AgCu3 (Cmmm, no. 65) | PBEsol | computed energy band gap 0.00 eV
Ra2AsI (R-3m, no. 166), ε = -3% along [11-20], all other strain components zero | HSE06 | computed energy band gap 1.81 eV
tetragonal lead monoxide, uniaxial strain ∥ [001]: +1.5% | HSE06 | computed energy band gap 1.94 eV; vs measured: unstrained PbO (tetragonal alpha-PbO (litharge), P4/nmm): band gap 1.8 eV (single crystal, reflectivity)
InAl3Sb2As2 (Cm, no. 8), biaxially strained by -1.6% in the (010) plane | r²SCANh | computed energy band gap 0.85 eV
Ca2PdSe (R-3m, no. 166) | r²SCANh | computed energy band gap 0.91 eV
Ta2As (P-62m, no. 189) | HSE06 | computed energy band gap 0.00 eV
Li2AgAuTiS4 (I222, no. 23) | HSE06 | computed energy band gap 2.13 eV
V3IrRh2 (C2/m, no. 12) | HSE06 | computed energy band gap 0.00 eV
Mg2ScAl3O8 (R-3m, no. 166) | LAK | computed energy band gap 5.48 eV
CrGe2 (P6222, no. 180) | B3LYP | computed energy band gap 1.34 eV
SrIrGe3 (I4mm, no. 107), constrained to the SrNiGe3 lattice | r²SCAN+rVV10 | computed energy band gap 0.00 eV
CdZn3SeTe2S (Pm, no. 6) | LDA | computed energy band gap 0.39 eV